Q: What does r2SCAN+rVV10 give for Co2ZnO4 [Fd-3m] (remark: without LO-TO splitting)?
A: The highest zone-center phonon is 732 cm-1.
In the lab, Co2ZnO4 (Fd-3m) shows a highest zone-centre phonon of 717.8 cm⁻¹ (film, resonance Raman).

Q: What does PBE0 give for Heusler MnRh2Ge?
A: The spin moment of Rh is 0.51 μB and the spin moment of Mn is 4.09 μB.

Q: What does B3LYP give for scheelite-type WPbO4 (geometry: r2SCAN)?
A: The computed band gap is 4.83 eV.
As measured, it has an optical gap of 3.8 eV (Urbach fit of room-temperature absorption edge).

Task: estimate the DD-r2SCANH with spin-orbit coupling result for Na3Sn2ClF6 [R-3c] (on the r2SCAN structure).
Answer: computed band gap 5.81 eV
Experiment gives it a band gap of 3.88 eV (UV-vis-NIR diffuse reflectance).

Task: estimate the PBEsol-1/2 result for pyrochlore Ta2Sn2O7 (geometry: r2SCAN).
Answer: computed least direct gap 3.34 eV

Task: estimate the SCAN result for A15 V3Si [Pm-3n].
Answer: spin moment of V 0.20 μB

Q: What does AM05 give for aragonite-type PbCO3?
A: The volume is 13.6 Å³/atom.
Measurements on it find a volume of 13.50 Å³/atom (diffraction).

Q: What does revPBE+D3 give for tausonite (TiSrO3)?
A: The highest phonon at Γ with LO-TO splitting is 761 cm⁻¹.

Task: estimate the MACE-MPA-0 (a learned potential that was trained on PBE), at its own relaxed structure and not DFT's result for Li2SiO3 [Cmc21].
Answer: formation energy -2.49 eV/atom
Experimentally, Li2SiO3 (Cmc21) has a formation enthalpy of -1648.1 kJ/mol (298 K).

Q: What does LAK give for SiP2O7 [Pa-3]?
A: The formation energy is -2.44 eV/atom.

Task: estimate the DFT-r2SCAN result for 3R-FeCuO2.
Answer: spin moment of Fe 3.86 μB
In the lab, it shows an ordered moment of 4.4 μB (delafosite, for Fe).

Q: What does LAK give for D022 VAl3 [I4/mmm]?
A: The magnetic moment is 0.00 μB/atom.

Q: What does DFT-HSE06 give for B1 NaI?
A: The volume is 34.2 Å³/atom.
As measured, it has a volume of 33.90 Å³/atom (diffraction).

Q: What does vdW-DF2 give for BiTeI [P3m1] (remark: without LO-TO splitting)?
A: The highest zone-center phonon is 132 cm-1.
Measurements on BiTeI (P3m1) find a highest zone-centre phonon of 150 cm⁻¹ (trigonal layered ambient-pressure phase, single crystal, polarised Raman spectroscopy).

Task: estimate the r2SCANh result for MgBaF4 [Cmc21].
Answer: formation energy -4.06 eV/atom

Q: What does BLYP give for sulvanite Cu3NbSe4 [P-43m]?
A: The lattice constant a is 5.890 Å.
As measured, it has a = 5.655 Å (powder XRD).